First-principles data

At the r²SCAN+U level, monoclinic Na4Ni5Nb2O12 (P2) shows a bulk modulus K of 122 GPa.

According to DFT-r2SCAN, orthorhombic LuCoGa (Pnma) has a bulk modulus K of 90 GPa.

According to r²SCAN+rVV10, zinc-blende MgSe (F-43m) has a bulk modulus K of 51 GPa. Experiment gives MgSe (Fm-3m) a bulk modulus of 62.8 GPa (powder, energy-dispersive X-ray diffraction under pressure).

At the DFT-r2SCAN level, B2 TiCo shows a bulk modulus K of 161 GPa. Experiment gives it a bulk modulus of 154 GPa.

According to DFT-PBEsol, trigonal Ba2Zr2Al7Bi (P-3m1) has a bulk modulus K of 43 GPa.

At the r²SCAN+rVV10 level, orthorhombic RbAgZrSeS2 (Cmcm) shows a bulk modulus K of 40 GPa.

At the DFT-PBEsol level, tetragonal Zr2TaSi2 (P4/mbm) shows a bulk modulus K of 168 GPa.

At the DFT-r2SCAN level, hexagonal Zr4GaPbC2 (P-6m2) shows a bulk modulus K of 133 GPa.

According to DFT-r2SCAN, orthorhombic Rb2CuAs (Cmcm) has a bulk modulus K of 20 GPa.

At the r²SCAN+rVV10 level, cubic K3Zn4InF12 (Im-3m) shows a bulk modulus K of 89 GPa.

At the r²SCAN+U+rVV10 level, NaNi2CoO6 (I41/amd) shows a bulk modulus K of 157 GPa.

At the r²SCAN+rVV10 level, tetragonal Zn5In4Ga4S17 (I-4) shows a bulk modulus K of 47 GPa.

According to r²SCAN+U, triclinic ScV3O9 (P-1) has a bulk modulus K of 69 GPa.

At the r²SCAN+rVV10 level, Hg8AlSbSi2Te16 (P-4) shows a bulk modulus K of 32 GPa.

At the DFT-r2SCAN level, orthorhombic MoO3 (molybdenum(VI) oxide) (Fdd2) shows a bulk modulus K of 24 GPa.

At the DFT-PBEsol level, ThCu6Ga6 (Immm) shows a bulk modulus K of 125 GPa.